vacancy-ordered double perovskite Rb2TiCl6; PET-MAD-S 1.6 (machine-learned potential); cell volume per atom: 28 Å³/atom; vs experiment: volume = 27.13 Å³/atom (diffraction)